crystal; space group; case; method; remark; result; measured
Sc2PdSi2; P4/mbm; -; DFT (PBEsol); -; bulk resistivity at room temperature 42.9 μΩ-cm; -
SrMgPd₂Ga; I-4m2; -; r2SCAN meta-GGA; -; ρ × λ parallel to the c axis 18.64 10⁻¹⁶ Ω m²; -
KRbHgTe; F-43m; -; DFT (PBEsol); -; calculated band gap Eg 1.86 eV; -
CsHF; C2/m; 1.5 GPa; LDA+SOC; -; calculated band gap Eg 5.34 eV; -
A15 vanadium-gallium; -; at the lattice parameters of V₃Al; DFT (PBEsol); without LO-TO splitting; highest-frequency Γ mode without LO–TO splitting 256 cm^-1; -
MgRh₂NiC; P4/mmm; -; PBEsol+SOC; -; DOS near EF (about ±0.2 eV) 0.279 states/eV per atom; -
Ti2AgCu; P4mm; on the lattice of Hf2AgCu; DFT (PBEsol); without LO-TO splitting; highest-frequency Γ mode without LO–TO splitting 242 cm^-1; -
ZrPt₂S₂Se₄; P3m1; strained +1.5% in shear between [11-20] and [1-100]; r2SCAN+D3(BJ); -; "DOS near EF (about ±0.2 eV) 0.103 states/eV per atom; E(ε) − E(0) 0.874 meV per atom; shear stress τ 0.865 GPa"; -
ordered Cs₀.₅Rb₁.₅KAs; P3m1; [0001] axis strained uniaxially by +1%; r2SCAN meta-GGA; -; calculated min. direct gap 0.455 eV; -
BaTiN₂; I-42d; -; r2SCAN meta-GGA; -; "lattice constant a 5.788 Å; unit-cell edge length c 8.151 Å; theoretical density 5.186 g cm⁻³; average nearest-neighbor distance 2.137 Å"; -
InGa3As2Sb2; Amm2; -; SCAN; -; calculated band gap Eg 0.00 eV; -
YSc₂InN₄; P4/mmm; -; r2SCAN meta-GGA; -; CBM effective mass 0.13 m_e; -
CaScPt₂Al; I-4m2; -; DFT (PBEsol); -; "DOS near EF (about ±0.2 eV) 0.543 states/eV per atom; Hill shear modulus 26.70 GPa; E_Hill 73.75 GPa; second-order elastic constant C11 119.0 GPa; second-order elastic constant C12 89.61 GPa; second-order elastic constant C13 87.28 GPa"; -
TiRh2Al3; P4/mmm; +1.5% biaxial strain in the (001) plane, other dimensions held; r2SCAN meta-GGA; -; "DOS near EF (about ±0.2 eV) 0.387 states/eV per atom; E(ε) − E(0) 7.551 meV per atom; ⟨σ∥⟩ (tension positive) 5.515 GPa"; -
Sn₅GeSi₃C₃; P31m; -; HSE06 hybrid DFT; -; formation energy per atom 0.78 eV/atom; -
ordered GaP₀.₂₅As₀.₇₅; P3m1; -; BEEF-vdW; -; calculated min. direct gap 0.315 eV; GaP0.25As0.75 (alloy, F-43m): band gap = 1.72 eV (film, photoluminescence)